We ran r2SCAN+rVV10 shifted to the HSE06 gap on C7H6BrN3O [P-1] and found that its principal refractive index at 589 nm (44° from a) is 1.54, its RI at 589 nm (54° from the c axis) is 1.88 and its refractive index at 589 nm in a direction 33° from the b axis is 2.22.

When lanthanum silver oxysulfide [Pcca, orthorhombic] is calculated with r2SCAN shifted to the HSE06 gap, the na(589 nm) is 2.59, the refractive index n along [010] at λ = 589 nm is 2.62 and the n (E ∥ c, λ = 589 nm) is 2.58.

Experimentally, LiNbO3 (R3c) has a refractive index of 2.21 (at 1550 nm, in the basal plane) and a refractive index of 2.2082 (at 600 nm, along c, multidomain). We ran r2SCAN shifted to the HSE06 gap on paraelectric LN [R3̄c, rhombohedral] and found that its RI at 589 nm (polarization ⊥ c) is 2.34 and its n (E ∥ c, λ = 589 nm) is 2.42.

We ran r2SCAN+rVV10 shifted to the HSE06 gap on C₁₆H₁₇NO₄ [P2₁, monoclinic] and found that its refractive index n along [010] at λ = 589 nm is 1.64, its refractive index at 589 nm for light polarized nearly perpendicular to the ab plane is 1.69 and its principal refractive index at 589 nm (3° from a) is 1.82.

When Cs₄O₆Y₂ [C2/m, monoclinic] is calculated with r2SCAN shifted to the HSE06 gap, the principal refractive index at 589 nm (27° from a) is 1.84, the refractive index n along [010] at λ = 589 nm is 1.85 and the RI at 589 nm (42° from the c axis) is 1.92.

We ran r2SCAN+rVV10 shifted to the HSE06 gap on scandium sesquitelluride [P3̄1c, trigonal] and found that its RI at 589 nm (polarization ⊥ c) is 4.25 and its n (E ∥ c, λ = 589 nm) is 2.93.

We ran r2SCAN+rVV10 shifted to the HSE06 gap on BiInS2 [R3m] and found that its RI at 589 nm (polarization ⊥ c) is 4.46 and its n (E ∥ c, λ = 589 nm) is 4.88.

We ran r2SCAN+U shifted to the HSE06 gap on F₅Mn₃O [C2/m, monoclinic] and found that its principal refractive index at 589 nm (4° from a) is 1.47, its refractive index n along [010] at λ = 589 nm is 1.44 and its refractive index at 589 nm for light polarized nearly perpendicular to the ab plane is 2.57.